In experiments on CdV2O6 (C2/m), the volume is 12.01 Å³/atom (diffraction). GGA-PBEsol predicts that brannerite-type cadmium metavanadate has a V/N of 11.8 Å3/atom.

PET-OMat-S (machine-learned potential) predicts that Zn2GeSiN4 (I-42m) has an isotropic shear modulus μ (Hill approximation) of 104.9 GPa, an E_Hill of 263.2 GPa, a C11 of 264.9 GPa, a C12 of 142.9 GPa, a C13 of 128.7 GPa and a C33 of 278.0 GPa.

r²SCAN predicts that KMnCl3 (Pm-3m) (-2% biaxial strain in the (111) plane) has a magnetic moment of 0.00 μB/atom.

GGA-PBEsol predicts that Sr5N2Se2 (C2/m) (external pressure of 6 GPa) has a theoretical energy band gap of 0.83 eV.

HSE06+D3 gives HfZrSnSe6 (R-3) (ordered R-3 structure with 0% unlike-atom pairs) a theoretical energy band gap of 0.68 eV.

rVV10 gives In2SSe2 (R3m) (with the lattice vectors of Sb2SSe2) (remark: doubtful: the gap is so narrow that the bands may be crossed or inverted) a theoretical energy band gap of 0.07 eV.

HSEsol gives In4Al2SbAs5 (P3m1) (remark: doubtful: the run may have ended in a false, metastable or unconverged electronic or spin state) a theoretical direct gap Eg,dir of 0.176 eV.

OFR2 gives Au6Al (R-3) (external pressure of 5 GPa) a near-Fermi-level density of states (DOS, window half-width ≈ 0.2 eV) of 0.321 states/eV per atom.

TM predicts that ReCr8 (I4/mmm) (remark: doubtful: it includes the strain energy of another functional's geometry) has a ΔEf of 0.04 eV/atom.

rVV10 predicts that C6H16ClN (P31c) (external pressure of 2 GPa) (remark: without LO-TO splitting) has a highest-frequency Γ mode without LO–TO splitting of 3076 cm-1.

GGA-PBEsol gives UPt2Sn (P63/mmc) a V/N of 21.1 Å3/atom.

HSE06 predicts that Y2Sb2Te3 (R-3m) has a theoretical energy band gap of 0.00 eV.